Relaxed structures from a DFT study of W on Sr's site in SrBi2Ta2O9 (Cmc21)

They can include metastable forms and reference structures, such as a clean host or a free molecule. Learned potentials proposed many of the starting structures, and made any amorphous part.

A periodic cell (Bi16O72Sr7Ta16W, charge +4), relaxed in r2SCAN with forces of up to 0.54 eV/Å left:
112
Lattice="0 0 -11.1166 0 11.1055 -5.5583 12.5713 -2.7764 0" pbc="T T T"
O 1.629 8.431 -15.452
O 10.238 8.313 -15.43
O 6.342 8.349 -15.146
O 8.655 4.547 -14.153
Ta 10.502 4.229 -14.082
O 0.006 6.719 -14.104
Ta 2.085 7.007 -14.081
O 3.925 7.349 -14.132
Sr 0.003 9.739 -13.946
Bi 5.022 3.936 -13.602
Bi 7.541 6.721 -13.584
Bi 5.049 9.51 -13.617
O 10.52 2.657 -12.767
O 2.065 5.428 -12.77
O 10.653 8.297 -12.709
O 10.869 5.497 -12.625
O 1.702 8.271 -12.621
O 1.382 2.507 -12.363
O 6.326 8.253 -12.362
O 6.331 2.708 -12.339
O 6.241 5.473 -12.34
O 8.654 0.974 -11.359
O 8.621 6.618 -11.402
O 3.954 9.395 -11.406
Ta 10.417 1.491 -11.257
O 3.913 3.732 -11.342
Ta 2.154 4.266 -11.256
O 0.002 4.281 -11.182
Ta 10.455 6.904 -11.207
Sr 0.002 6.982 -11.172
Ta 2.117 9.679 -11.211
O -0.001 9.89 -11.183
W 12.569 -0.774 -10.929
Bi 5.064 7.095 -10.852
Bi 7.501 -1.272 -10.84
Bi 5.085 1.517 -10.84
Bi 7.48 4.29 -10.825
O 2.312 -0.017 -9.878
O 10.988 -0.046 -9.942
O 1.577 2.73 -9.939
O 10.451 2.801 -9.898
O 2.13 5.581 -9.902
O 10.383 8.397 -9.925
O 10.794 5.579 -9.828
O 1.781 8.358 -9.829
O 6.287 0.063 -9.593
O 6.289 2.853 -9.578
O 6.242 5.624 -9.605
O 6.335 8.379 -9.607
O 12.567 -1.551 -8.984
O 8.629 -0.966 -8.506
O 3.94 1.79 -8.518
O 8.617 4.51 -8.452
O 0.007 6.774 -8.514
O 3.961 7.309 -8.469
Sr 0.003 9.698 -8.456
Ta 10.415 -1.405 -8.433
Ta 2.149 1.368 -8.434
Ta 10.453 4.212 -8.366
Ta 2.127 6.988 -8.367
Sr 0.003 4.265 -8.345
Bi 7.49 6.72 -8.089
Bi 5.103 9.52 -8.096
Bi 7.528 1.226 -8.029
Bi 4.996 3.977 -7.998
O 1.914 -0.037 -7.154
O 10.324 8.135 -7.195
O 10.925 -0.061 -7.099
O 1.646 2.711 -7.102
O 10.528 2.71 -7.137
O 2.073 5.48 -7.142
O 10.91 5.554 -6.988
O 1.673 8.323 -6.985
O 6.269 -0.09 -6.803
O 6.257 2.647 -6.789
O 6.25 5.432 -6.803
O 6.34 8.23 -6.827
O 8.635 0.983 -5.808
O 3.929 3.713 -5.81
O 0.009 4.34 -5.682
O 8.444 6.527 -5.679
Sr 0.004 6.861 -5.663
Ta 10.195 6.949 -5.659
O 4.14 9.342 -5.688
Ta 2.38 9.728 -5.662
Ta 10.472 1.339 -5.648
Sr -0.001 1.355 -5.596
Ta 2.096 4.115 -5.642
Bi 7.527 -1.23 -5.329
Bi 5.023 1.502 -5.277
Bi 5.112 7.014 -5.261
Bi 7.483 4.225 -5.245
O 2.18 0.071 -4.372
O 10.469 2.842 -4.397
O 2.127 5.621 -4.398
O 10.957 5.659 -4.336
O 10.836 0.054 -4.207
O 1.736 2.833 -4.196
O 6.286 0.028 -4.03
O 6.259 2.791 -4.022
O 6.246 5.545 -4.014
O 12.567 -1.7 -3.08
Ta 10.506 -1.453 -2.863
Ta 2.061 1.321 -2.862
Sr -0.001 4.182 -2.908
O 8.718 -0.902 -2.792
O 3.862 1.838 -2.81
Bi 7.557 1.162 -2.503
O 2.223 -0.2 -1.642
O 6.274 -0.084 -1.255
O 11.19 -0.264 -1.247
O 12.561 -2.434 -0.285

A periodic cell (Bi16O72Sr7Ta16W, charge +2), relaxed in r2SCAN:
112
Lattice="0 0 -11.1166 0 11.1055 -5.5583 12.5713 -2.7764 0" pbc="T T T"
O 1.617 8.398 -15.473
O 10.264 8.263 -15.378
O 6.346 8.36 -15.132
O 8.659 4.557 -14.164
Ta 10.505 4.216 -14.093
O 0.008 6.701 -14.063
Ta 2.087 6.991 -14.091
O 3.928 7.349 -14.133
Sr 0.006 9.729 -13.959
Bi 5.03 3.947 -13.598
Bi 7.558 6.714 -13.57
Bi 5.047 9.495 -13.589
O 10.473 2.706 -12.706
O 2.107 5.473 -12.709
O 10.871 5.514 -12.652
O 10.431 8.307 -12.659
O 1.705 8.287 -12.647
O 1.505 2.607 -12.532
O 6.258 5.447 -12.35
O 6.325 8.223 -12.355
O 6.305 2.691 -12.346
O 8.607 6.524 -11.355
W 12.565 -0.784 -11.266
O 8.644 0.965 -11.334
O 3.922 3.723 -11.326
O -0.001 4.306 -11.296
O 3.973 9.311 -11.35
O 0.001 9.927 -11.271
Ta 10.428 1.457 -11.248
Ta 2.142 4.229 -11.248
Ta 10.446 6.903 -11.245
Sr 0.002 6.955 -11.233
Ta 2.127 9.679 -11.248
Bi 7.537 -1.236 -10.781
Bi 5.038 1.545 -10.783
Bi 7.498 4.305 -10.816
Bi 5.048 7.117 -10.828
O 11.072 -0.119 -9.989
O 1.491 2.655 -9.99
O 2.105 5.516 -9.853
O 10.85 5.545 -9.865
O 1.726 8.321 -9.868
O 10.414 8.335 -9.903
O 2.276 -0.069 -9.825
O 10.471 2.741 -9.848
O 6.271 0.072 -9.574
O 6.28 2.862 -9.573
O 6.258 5.63 -9.597
O 6.334 8.392 -9.593
O 8.684 -0.875 -8.606
O 3.881 1.881 -8.614
Ta 10.499 -1.412 -8.466
Ta 2.06 1.362 -8.468
O 8.643 4.54 -8.482
O 0.008 6.733 -8.506
O 3.938 7.327 -8.513
Sr 0.006 9.719 -8.527
O 12.566 -1.679 -8.387
Sr -0.001 4.203 -8.413
Ta 10.484 4.222 -8.391
Ta 2.1 6.996 -8.394
Bi 7.501 6.728 -8.086
Bi 5.102 9.531 -8.071
Bi 7.55 1.199 -8.019
Bi 4.976 3.955 -8.009
O 10.285 8.2 -7.167
O 2.133 -0.027 -7.105
O 10.859 0.004 -7.111
O 1.708 2.776 -7.114
O 10.507 2.773 -7.093
O 2.091 5.543 -7.098
O 10.949 5.599 -7.028
O 1.642 8.365 -7.026
O 6.287 -0.109 -6.801
O 6.247 2.657 -6.786
O 6.263 5.443 -6.795
O 6.327 8.213 -6.824
O 8.605 1.013 -5.772
O 3.956 3.747 -5.772
Sr 12.568 -1.409 -5.689
Ta 10.465 1.337 -5.681
Ta 2.103 4.111 -5.678
O 0.007 4.357 -5.71
O 8.489 6.517 -5.694
Sr 0.006 6.858 -5.688
Ta 10.237 6.961 -5.675
O 4.104 9.335 -5.7
Ta 2.345 9.734 -5.676
Bi 7.56 -1.201 -5.271
Bi 7.491 4.234 -5.263
Bi 5.119 7.025 -5.263
Bi 4.994 1.531 -5.247
O 10.495 2.814 -4.355
O 2.101 5.59 -4.355
O 10.978 5.629 -4.358
O 2.147 0.007 -4.347
O 10.851 0.025 -4.286
O 1.717 2.8 -4.277
O 6.269 0.05 -4.022
O 6.274 2.808 -4.022
O 6.263 5.559 -4.017
O 12.565 -1.69 -3.062
O 8.672 -0.92 -2.95
Sr 12.569 1.4 -2.958
O 3.898 1.825 -2.95
Ta 10.484 -1.436 -2.908
Ta 2.077 1.34 -2.907
Bi 7.541 1.177 -2.478
O 2.253 -0.135 -1.609
O 11.059 -0.163 -1.417
O 6.29 -0.103 -1.253
O 12.547 -2.54 -0.146

A periodic cell (Bi16O72Sr7Ta16W, charge +2, atomic moments summing to 1.9 μB), relaxed in r2SCAN with forces of up to 0.23 eV/Å left:
112
Lattice="0 0 -11.1166 0 11.1055 -5.5583 12.5713 -2.7764 0" pbc="T T T"
O 10.599 8.746 -15.848
O 1.667 8.394 -15.426
O 6.297 8.409 -15.117
O 8.65 4.588 -14.153
O 12.563 3.931 -14.08
O 3.94 7.316 -14.118
Ta 10.488 4.2 -14.031
Ta 2.11 6.951 -14.033
Sr 0.046 9.662 -13.925
Bi 5.046 9.556 -13.569
Bi 4.996 3.974 -13.527
Bi 7.52 6.769 -13.545
O 10.512 8.175 -12.895
O 10.412 2.605 -12.835
O 2.115 5.354 -12.798
O 10.852 5.45 -12.593
O 1.737 8.237 -12.605
O 1.325 2.359 -12.362
O 6.305 2.716 -12.307
O 6.248 5.485 -12.303
O 6.307 8.268 -12.332
O 8.711 0.917 -11.372
O 12.541 1.746 -11.408
O 3.799 3.635 -11.381
O 8.616 6.59 -11.367
Ta 10.514 1.425 -11.251
O 12.564 7.142 -11.274
O 3.969 9.385 -11.344
Ta 1.997 4.143 -11.246
Ta 10.453 6.933 -11.223
Sr 0.007 7.002 -11.176
Ta 2.132 9.71 -11.21
W 12.382 -1.264 -10.852
Bi 7.514 -1.238 -10.802
Bi 5.028 1.56 -10.775
Bi 7.51 4.343 -10.779
Bi 5.054 7.14 -10.777
O 10.39 8.497 -10.082
O 10.434 2.847 -9.962
O 2.445 0.036 -9.905
O 1.373 2.688 -9.931
O 2.082 5.494 -9.899
O 11.107 0.086 -9.831
O 10.81 5.639 -9.817
O 1.762 8.351 -9.849
O 6.279 5.669 -9.558
O 6.278 0.091 -9.547
O 6.285 2.894 -9.549
O 6.318 8.415 -9.545
O 0.021 0.984 -8.837
O 8.654 -1.028 -8.592
O 3.896 1.937 -8.582
O 12.565 3.972 -8.557
Ta 2.116 1.384 -8.477
O 8.637 4.553 -8.472
O 3.939 7.302 -8.493
Ta 10.455 -1.373 -8.441
Ta 10.467 4.191 -8.414
Sr 0.021 4.252 -8.362
Ta 2.099 6.968 -8.392
Sr 0.033 9.699 -8.437
Bi 7.507 1.263 -7.987
Bi 5.026 4.032 -7.968
Bi 7.514 6.798 -8.019
Bi 5.011 9.552 -7.967
O 10.39 8.05 -7.399
O 2.037 -0.059 -7.187
O 10.502 2.673 -7.201
O 10.921 -0.115 -7.072
O 1.637 2.702 -7.088
O 2.064 5.473 -7.149
O 10.947 5.507 -6.987
O 1.634 8.273 -7.021
O 6.273 -0.077 -6.779
O 6.268 2.679 -6.772
O 6.298 5.493 -6.753
O 6.31 8.252 -6.781
O 8.646 0.985 -5.806
O 3.926 3.751 -5.797
O 3.989 9.292 -5.797
O 0.148 10.544 -5.755
O 12.559 1.586 -5.72
Ta 10.46 6.988 -5.718
Ta 2.176 9.766 -5.665
Sr 0.026 1.357 -5.597
Ta 10.48 1.373 -5.645
Ta 2.087 4.111 -5.647
O 8.657 6.7 -5.632
Sr 0.02 6.877 -5.628
Bi 7.523 -1.19 -5.217
Bi 5.018 1.57 -5.188
Bi 7.517 4.331 -5.17
Bi 5.045 7.098 -5.222
O 10.46 2.905 -4.457
O 2.135 0.082 -4.403
O 2.094 5.617 -4.407
O 10.948 5.729 -4.283
O 10.853 0.102 -4.207
O 1.7 2.839 -4.215
O 6.28 0.105 -3.99
O 6.273 2.88 -3.996
O 6.256 5.635 -3.983
O 12.559 -1.721 -3.116
Ta 10.514 -1.434 -2.875
O 8.696 -0.926 -2.873
Sr 12.567 1.398 -2.877
O 3.854 1.884 -2.896
Ta 2.042 1.343 -2.815
Bi 7.562 1.19 -2.413
O 2.325 -0.236 -1.75
O 11.105 -0.364 -1.252
O 6.259 -0.074 -1.215

A periodic cell (Bi16O72Sr7Ta16W, charge +3, atomic moments summing to 0.9 μB), relaxed in r2SCAN with forces of up to 0.58 eV/Å left:
112
Lattice="0 0 -11.1166 0 11.1055 -5.5583 12.5713 -2.7764 0" pbc="T T T"
O 1.628 8.402 -15.466
O 10.271 8.284 -15.391
O 6.354 8.357 -15.119
O 8.658 4.547 -14.176
Ta 10.499 4.221 -14.085
O 0.009 6.72 -14.052
Ta 2.097 6.995 -14.08
O 3.933 7.345 -14.133
Sr 0.01 9.731 -13.946
Bi 5.037 3.958 -13.59
Bi 7.545 6.728 -13.565
Bi 5.064 9.508 -13.59
O 10.463 2.696 -12.721
O 2.117 5.463 -12.722
O 10.415 8.292 -12.668
O 10.859 5.511 -12.638
O 1.716 8.285 -12.633
O 1.478 2.603 -12.505
O 6.308 2.694 -12.339
O 6.256 5.45 -12.346
O 6.333 8.238 -12.346
O 8.649 0.967 -11.312
O 12.57 1.54 -11.303
O 3.914 3.719 -11.309
O 8.604 6.528 -11.323
O 12.57 7.156 -11.268
O 3.976 9.321 -11.321
W 12.563 -0.754 -11.244
Ta 10.421 1.479 -11.244
Ta 2.147 4.247 -11.245
Ta 10.438 6.892 -11.231
Sr 0.003 6.963 -11.213
Ta 2.135 9.669 -11.232
Bi 7.546 -1.232 -10.775
Bi 5.035 1.544 -10.783
Bi 7.497 4.313 -10.804
Bi 5.041 7.126 -10.81
O 11.1 -0.107 -9.994
O 1.459 2.664 -9.993
O 10.482 2.763 -9.856
O 2.096 5.534 -9.859
O 1.722 8.334 -9.852
O 10.412 8.355 -9.913
O 2.253 -0.055 -9.834
O 10.854 5.558 -9.847
O 6.27 0.068 -9.563
O 6.282 2.857 -9.563
O 6.244 5.625 -9.584
O 6.341 8.394 -9.584
O 8.697 -0.874 -8.62
O 3.865 1.875 -8.632
O 8.642 4.531 -8.482
O 0.013 6.744 -8.489
O 3.941 7.319 -8.534
Sr 0.008 9.722 -8.501
O 12.561 -1.68 -8.399
Ta 10.498 -1.418 -8.439
Ta 2.059 1.357 -8.442
Sr -0.001 4.219 -8.385
Ta 10.478 4.225 -8.375
Ta 2.106 6.996 -8.379
Bi 7.489 6.738 -8.081
Bi 5.116 9.55 -8.068
Bi 7.54 1.217 -8.02
Bi 4.986 3.97 -8.006
O 10.301 8.19 -7.174
O 2.141 -0.039 -7.11
O 10.856 -0.006 -7.101
O 1.711 2.766 -7.106
O 10.509 2.759 -7.101
O 2.103 5.528 -7.104
O 10.939 5.591 -7.011
O 1.664 8.356 -7.009
O 6.286 -0.099 -6.794
O 6.245 2.656 -6.787
O 6.258 5.443 -6.792
O 6.325 8.216 -6.82
O 8.61 1.022 -5.756
O 3.954 3.745 -5.757
Sr 12.569 -1.404 -5.67
Ta 10.461 1.344 -5.668
Ta 2.109 4.118 -5.663
O 0.011 4.349 -5.708
O 8.48 6.528 -5.678
Sr 0.008 6.857 -5.674
Ta 10.23 6.966 -5.661
O 4.119 9.355 -5.675
Ta 2.357 9.737 -5.66
Bi 7.551 -1.201 -5.274
Bi 5.011 1.533 -5.253
Bi 7.486 4.236 -5.253
Bi 5.124 7.027 -5.256
O 2.147 0.024 -4.351
O 10.509 2.822 -4.361
O 2.095 5.596 -4.358
O 10.851 0.03 -4.264
O 1.722 2.802 -4.254
O 10.972 5.639 -4.35
O 6.27 0.051 -4.013
O 6.275 2.808 -4.011
O 6.261 5.562 -4.007
O 12.563 -1.687 -3.04
Sr -0.001 4.198 -2.959
Ta 10.481 -1.446 -2.909
O 8.68 -0.925 -2.921
Ta 2.081 1.329 -2.904
O 3.892 1.814 -2.911
Bi 7.535 1.191 -2.48
O 2.231 -0.146 -1.609
O 11.083 -0.167 -1.39
O 6.295 -0.096 -1.247
O 12.54 -2.487 -0.145

A periodic cell (Bi16O72Sr7Ta16W), relaxed in r2SCAN with forces of up to 0.33 eV/Å left:
112
Lattice="0 0 -11.1166 0 11.1055 -5.5583 12.5713 -2.7764 0" pbc="T T T"
O 10.211 8.372 -15.474
O 6.287 8.411 -15.138
O 8.635 4.602 -14.174
O 3.916 7.329 -14.145
O 12.559 3.894 -14.04
Ta 10.485 4.201 -14.032
Ta 2.083 6.912 -14.043
Sr 0.019 9.734 -14.003
Bi 4.998 3.965 -13.572
Bi 7.547 6.776 -13.553
Bi 5.03 9.544 -13.566
O 2.103 5.397 -12.787
O 10.67 8.321 -12.751
O 10.403 2.757 -12.745
O 10.865 5.549 -12.657
O 1.721 8.281 -12.638
O 1.438 2.522 -12.357
O 6.286 8.238 -12.36
O 6.295 2.725 -12.34
O 6.264 5.469 -12.34
O 8.592 1.062 -11.358
O 3.854 3.713 -11.383
O 8.622 6.656 -11.424
O 12.536 1.755 -11.3
Ta 10.465 6.993 -11.25
O 3.95 9.358 -11.331
Ta 10.461 1.396 -11.234
Ta 2.026 4.204 -11.239
Sr 12.51 4.234 -11.215
Ta 2.103 9.698 -11.245
O 0.012 9.927 -11.206
Bi 7.492 -1.217 -10.787
W 1.112 1.163 -10.838
Bi 4.933 1.591 -10.775
Bi 7.495 4.309 -10.809
Bi 5.061 7.128 -10.785
O 10.41 2.913 -9.96
O 2.16 5.638 -9.957
O 10.412 8.444 -9.982
O 10.754 0.148 -9.794
O 1.589 2.93 -9.792
O 10.807 5.647 -9.847
O 1.715 8.356 -9.848
O 2.202 -0.267 -9.691
O 6.268 2.908 -9.592
O 6.293 5.663 -9.582
O 6.31 8.43 -9.573
O 6.231 0.06 -9.546
O 0.039 1.112 -8.927
O 3.978 1.82 -8.559
O 0.001 6.709 -8.568
Ta 10.446 -1.351 -8.54
O 8.606 -1.006 -8.452
Ta 2.133 1.399 -8.481
Ta 10.468 4.217 -8.453
Ta 2.088 6.959 -8.474
Sr 12.545 6.986 -8.472
O 3.933 7.34 -8.489
Sr 12.512 1.426 -8.434
O 8.623 4.588 -8.436
Bi 7.534 1.182 -8.013
Bi 5.029 4.002 -7.991
Bi 7.593 6.73 -7.987
Bi 5.067 9.53 -8.026
O 10.507 2.728 -7.174
O 10.41 8.21 -7.232
O 10.935 -0.06 -7.089
O 1.611 2.735 -7.062
O 2.06 5.511 -7.144
O 10.989 5.552 -7.06
O 1.603 8.324 -7.084
O 2.019 0.016 -7.025
O 6.245 -0.065 -6.768
O 6.287 2.669 -6.801
O 6.283 5.47 -6.783
O 6.331 8.253 -6.777
O 8.619 0.995 -5.835
O 3.925 3.759 -5.826
O 8.664 6.511 -5.807
O 3.958 9.298 -5.783
Ta 10.47 1.353 -5.693
O 12.56 1.592 -5.687
Ta 2.078 4.118 -5.705
Sr 12.52 4.064 -5.689
Ta 10.478 6.989 -5.673
Ta 2.124 9.562 -5.655
Sr 12.538 -1.404 -5.639
O 0.08 10.343 -5.57
Bi 5.074 1.539 -5.276
Bi 7.581 -1.196 -5.176
Bi 7.559 4.332 -5.194
Bi 5.061 7.074 -5.239
O 10.449 2.855 -4.416
O 2.111 5.565 -4.381
O 1.597 8.225 -4.358
O 10.823 0.058 -4.292
O 10.966 5.627 -4.333
O 2.162 -0.025 -4.203
O 1.728 2.824 -4.205
O 6.274 0.096 -4.008
O 6.273 2.862 -4.02
O 6.274 5.636 -4.022
O 12.535 -1.617 -3.062
O 8.615 -0.991 -3.003
Ta 2.055 1.381 -2.891
Sr 12.512 1.383 -2.871
Ta 10.487 -1.355 -2.838
O 3.869 1.842 -2.793
Bi 7.565 1.215 -2.391
O 10.815 0.014 -1.526
O 2.052 0.037 -1.383
O 6.269 -0.094 -1.236

A periodic cell (Bi16O72Sr7Ta16W, charge +1, atomic moments summing to 0.9 μB), relaxed in r2SCAN with forces of up to 0.19 eV/Å left:
112
Lattice="0 0 -11.1166 0 11.1055 -5.5583 12.5713 -2.7764 0" pbc="T T T"
O 1.618 8.396 -15.452
O 10.306 8.152 -15.314
O 6.301 8.41 -15.149
O 3.933 7.37 -14.162
O 12.563 3.906 -14.064
O 8.641 4.557 -14.105
Ta 10.478 4.136 -14.031
Sr 12.56 6.943 -13.999
Ta 2.09 6.975 -14.03
Bi 7.526 6.739 -13.574
Bi 5.014 9.542 -13.591
Bi 4.987 3.962 -13.525
O 10.47 2.584 -12.821
O 2.136 5.533 -12.731
O 1.696 8.322 -12.66
O 1.742 2.777 -12.636
O 10.851 5.486 -12.621
O 10.601 8.336 -12.609
O 6.286 8.244 -12.358
O 6.32 2.702 -12.326
O 6.245 5.479 -12.344
O 8.713 0.938 -11.423
O 3.966 3.827 -11.353
O 8.62 6.601 -11.372
O 3.942 9.407 -11.42
O 0.013 4.505 -11.291
Ta 10.536 1.427 -11.237
Ta 2.108 4.164 -11.23
Ta 10.47 6.907 -11.239
Sr 0.065 6.998 -11.209
O 12.556 7.136 -11.193
Ta 2.099 9.759 -11.248
W 11.549 -1.677 -10.846
Bi 7.51 -1.228 -10.828
Bi 5.061 1.553 -10.799
Bi 7.498 4.336 -10.79
Bi 5.02 7.113 -10.81
O 10.396 2.866 -9.973
O 2.354 0.034 -9.909
O 2.135 5.672 -9.946
O 10.918 0.118 -9.805
O 1.809 2.904 -9.796
O 10.835 5.589 -9.835
O 10.402 8.327 -9.796
O 1.758 8.411 -9.848
O 6.29 0.103 -9.597
O 6.299 2.871 -9.563
O 6.243 5.656 -9.594
O 6.272 8.416 -9.59
O 12.523 -1.676 -9.012
O 8.613 -1.001 -8.563
O 12.554 3.94 -8.557
Ta 2.144 1.421 -8.533
O 3.975 1.746 -8.459
Ta 10.468 4.173 -8.467
O 8.627 4.563 -8.497
O 3.945 7.356 -8.473
Sr 0.024 9.75 -8.466
Ta 10.428 -1.371 -8.437
Sr 0.051 4.2 -8.448
Ta 2.1 6.989 -8.445
Bi 7.528 1.231 -7.992
Bi 4.995 3.958 -7.972
Bi 7.49 6.751 -8.033
Bi 5.008 9.531 -8.016
O 1.875 -0.007 -7.188
O 10.487 2.705 -7.173
O 2.066 5.503 -7.164
O 10.965 -0.069 -7.057
O 1.624 2.711 -7.097
O 10.941 5.537 -7.065
O 1.593 8.326 -7.051
O 10.548 8.356 -6.966
O 6.287 -0.117 -6.812
O 6.29 2.674 -6.771
O 6.246 5.452 -6.8
O 6.294 8.252 -6.806
O 8.655 0.946 -5.834
O 3.934 3.75 -5.823
O 8.582 6.545 -5.794
O 3.939 9.317 -5.8
Ta 10.492 1.357 -5.689
O 12.564 1.594 -5.7
Ta 2.088 4.124 -5.686
Ta 10.404 6.79 -5.668
Sr 0.041 6.853 -5.674
Ta 2.133 9.754 -5.67
Sr 0.044 1.357 -5.619
O 12.497 7.584 -5.543
Bi 7.488 -1.23 -5.286
Bi 4.983 1.539 -5.157
Bi 7.477 4.28 -5.228
Bi 5.025 7.099 -5.226
O 2.161 0.103 -4.418
O 10.428 2.828 -4.418
O 2.103 5.613 -4.4
O 1.735 2.825 -4.289
O 10.93 5.503 -4.33
O 10.844 0.072 -4.188
O 6.292 0.066 -4.017
O 6.271 2.857 -4.006
O 6.251 5.626 -4.02
O 0.03 1.148 -3.059
O 3.953 1.765 -2.987
Ta 10.514 -1.395 -2.903
Sr 0.071 4.167 -2.858
O 8.699 -0.947 -2.797
Ta 2.075 1.411 -2.834
Bi 7.578 1.179 -2.428
O 2.141 -0.122 -1.662
O 11.122 -0.31 -1.205
O 6.253 -0.067 -1.225

A periodic cell (Bi16O72Sr7Ta16W, charge +3, atomic moments summing to 0.9 μB), relaxed in r2SCAN with forces of up to 0.34 eV/Å left:
112
Lattice="0 0 -11.1166 0 11.1055 -5.5583 12.5713 -2.7764 0" pbc="T T T"
O 10.165 8.342 -15.439
O 1.633 8.434 -15.448
O 6.343 8.366 -15.131
O 8.657 4.556 -14.15
Ta 10.501 4.221 -14.076
O 0.008 6.717 -14.097
Ta 2.091 6.994 -14.073
O 3.928 7.353 -14.127
Sr 0.007 9.728 -13.939
Bi 5.014 3.94 -13.579
Bi 7.543 6.725 -13.571
Bi 5.053 9.514 -13.593
O 10.498 2.655 -12.767
O 2.086 5.423 -12.768
O 10.583 8.281 -12.717
O 10.871 5.491 -12.623
O 1.707 8.265 -12.619
O 1.396 2.495 -12.415
O 6.328 8.248 -12.35
O 6.317 2.707 -12.325
O 6.243 5.469 -12.333
O 8.676 0.956 -11.366
O 3.887 3.705 -11.355
O 8.617 6.588 -11.388
O 3.964 9.375 -11.388
O 0 4.342 -11.269
Ta 10.453 1.472 -11.245
Ta 2.117 4.241 -11.243
Ta 10.45 6.906 -11.222
Sr 0.003 6.981 -11.182
Ta 2.124 9.682 -11.223
O 0.001 9.9 -11.206
W 12.563 -0.889 -11.065
Bi 7.528 -1.244 -10.799
Bi 5.05 1.537 -10.798
Bi 7.48 4.298 -10.814
Bi 5.069 7.106 -10.827
O 10.385 8.401 -9.95
O 2.363 0.007 -9.889
O 11.049 -0.05 -9.948
O 1.51 2.727 -9.945
O 10.449 2.792 -9.894
O 2.131 5.567 -9.897
O 10.805 5.58 -9.834
O 1.774 8.356 -9.836
O 6.283 0.079 -9.57
O 6.275 2.871 -9.57
O 6.255 5.636 -9.595
O 6.335 8.396 -9.593
O 12.564 -1.669 -8.806
O 3.892 1.863 -8.557
Ta 10.47 -1.395 -8.45
O 8.672 -0.888 -8.536
Ta 2.087 1.379 -8.454
O 0.009 6.759 -8.531
O 3.954 7.317 -8.468
Sr 0.006 9.7 -8.464
Sr 0.001 4.238 -8.386
Ta 10.47 4.221 -8.368
O 8.63 4.526 -8.444
Ta 2.117 6.993 -8.371
Bi 7.505 6.722 -8.065
Bi 5.107 9.528 -8.065
Bi 7.544 1.219 -8.011
Bi 4.98 3.972 -7.988
O 1.985 -0.051 -7.16
O 10.305 8.134 -7.23
O 10.929 -0.052 -7.084
O 1.64 2.719 -7.088
O 10.53 2.718 -7.138
O 2.072 5.486 -7.142
O 10.942 5.558 -6.998
O 1.652 8.322 -6.995
O 6.279 -0.091 -6.79
O 6.249 2.655 -6.779
O 6.255 5.442 -6.788
O 6.344 8.23 -6.81
O 8.637 0.993 -5.802
O 3.924 3.721 -5.803
Ta 10.481 1.343 -5.658
Ta 2.087 4.117 -5.652
O 0.008 4.361 -5.684
O 8.497 6.509 -5.712
Sr 0.006 6.87 -5.657
Ta 10.244 6.978 -5.66
O 4.099 9.33 -5.715
Ta 2.34 9.745 -5.663
Sr 12.569 -1.428 -5.622
Bi 7.54 -1.214 -5.291
Bi 5.021 1.518 -5.256
Bi 5.114 7.031 -5.254
Bi 7.482 4.238 -5.24
O 2.178 0.07 -4.389
O 10.474 2.85 -4.398
O 2.123 5.624 -4.397
O 10.96 5.668 -4.331
O 10.851 0.057 -4.225
O 1.72 2.831 -4.213
O 6.286 0.048 -4.017
O 6.258 2.808 -4.01
O 6.257 5.567 -4.01
O 12.565 -1.719 -3.092
Ta 10.501 -1.449 -2.882
O 8.707 -0.9 -2.852
Ta 2.059 1.325 -2.878
Sr 12.569 1.411 -2.908
O 3.865 1.841 -2.846
Bi 7.558 1.176 -2.469
O 2.223 -0.202 -1.666
O 11.167 -0.274 -1.303
O 6.284 -0.087 -1.24
O 12.535 -2.655 -0.149
